First-principles data

crystal & space group & system & theory & remark & result & observed \\
\hline
Ta-Ru compound TaRu3 & P63/mmc & - & DFT (r2SCAN) & without LO-TO splitting & highest zone-center phonon 230 cm⁻¹ & - \\
In4AlPAs4 & I-4m2 & using the In4AlPSb4 cell parameters & hybrid DFT (HSE06) & - & theoretical band gap 0.00 eV & - \\
Li2CdSnTe2Se2 & Fmm2 & - & mBJ & - & electron effective mass 0.35 electron masses & - \\
nickel copper telluride (NiCuTe) & F-43m & at p = 5 GPa & hybrid DFT (HSE06) & without LO-TO splitting & highest zone-center phonon 237 cm⁻¹ & - \\
manganese indium gallium carbide (Mn6InGaC2) & Fm-3m & - & HISS & - & magnetic moment 2.40 μB per atom & - \\
Bi3S3O2 & I4/mmm & - & r2SCAN+D3(BJ) & - & lattice constant a 3.933 Å; lattice constant c 42.43 Å; density 7.642 g/cm³; mean distance to the nearest neighbour 2.401 Å & a = 3.967, c = 41.285 Å (diffraction) \\
BaBO3 & P1 & - & hybrid DFT (HSE06) & - & theoretical smallest direct gap 5.888 eV & - \\
strontium titanium fluoride (SrTiF5) & C2/c & at p = 1.5 GPa & r2SCANh & - & theoretical band gap 2.34 eV & - \\
Sr5Se2S2Te & Cm & - & DFT (r2SCAN) & - & theoretical band gap 2.57 eV & - \\
scandium indium nitride (ScInN2) & C2/m & - & DFT (r2SCAN) & - & formation energy -1.04 eV per atom & - \\
Ta-W-Cr compound TaW2Cr & Imm2 & - & DFT (LDA) & - & density of states within about 0.2 eV of the Fermi level 0.435 states/eV per atom; mean Fermi velocity 6.716 10⁵ m/s & - \\
WO2 & I4/mmm & - & BEEF-vdW & - & density of states within about 0.4 eV of the Fermi level 1.356 states/eV per atom; highest zone-centre vibration of the computed cell 530.6 cm⁻¹ & - \\
Ca-Ti-Nb-Ir compound CaTiNbIr2 & I-4m2 & - & vdW-DF-C09 & - & formation energy -0.55 eV per atom & - \\
Pt-Pd-Co-Ni compound PtPdCo2Ni2 & Imm2 & - & DFT (r2SCAN) & - & density 12.09 g/cm³; mean distance to the nearest neighbour 2.476 Å; lattice constant a 4.681 Å; lattice constant b 4.703 Å; lattice constant c 6.697 Å; mean distance from Ni to its 6 nearest neighbours 2.355 Å & - \\
HfZr3N4Se2 & Cm & - & DFT (r2SCAN) & - & hole mass (harmonic mean over directions) 0.433 m_e; highest zone-centre vibration of the computed cell 675.2 cm⁻¹; energy of mixing from Hf2N2Se and Zr2N2Se in the P-3m1 structure 0.365 meV/atom & - \\
potassium vanadium manganese fluoride (K2VMnF6) & Fm-3m & - & hybrid DFT (HSE06) & - & largest spin moment on one atom 4.448 μB & - \\
cesium potassium thallium oxide (CsKTl2O2) & Cm & - & N12 & - & volume 27.0 Å³ per atom & - \\
Y6Ge3Se2S & C2/m & - & TPSS & - & theoretical band gap 0.00 eV & - \\
magnesium lead sulfide (Mg2Pb3S5) & R-3m & - & DFT (PBEsol) & doubtful: the gap is so narrow that the bands may be inverted & hole mass (harmonic mean over directions) 0.238 m_e & - \\
AuCuIn2O4 & P-6m2 & at 4 GPa & DFT (r2SCAN) & without LO-TO splitting & highest zone-center phonon 730 cm⁻¹ & - \\
Al4TeS3 & Cm & - & rVV10 & - & bulk modulus 30 GPa & - \\
Te2As2S & R-3m & - & r2SCAN+D3(BJ) & - & volume 25.4 Å³ per atom & - \\
FrK2TaO4 & I-42m & - & DFT (PBEsol) & - & elastic Debye temperature 170.9 K & - \\
Cd3HgSe2STe & Cm & - & Stillinger-Weber (force field) & - & shear modulus (Hill average) 26.47 GPa; Young's modulus (Hill average) 67.80 GPa; highest zone-centre vibration of the computed cell 347.5 cm⁻¹; energy of mixing from Cd3HgSe3Te and Cd3HgS3Te in the Cm structure 5.117 meV/atom; Poisson's ratio (Hill average) 0.281; longitudinal speed of sound in a polycrystal 3.727 km/s & - \\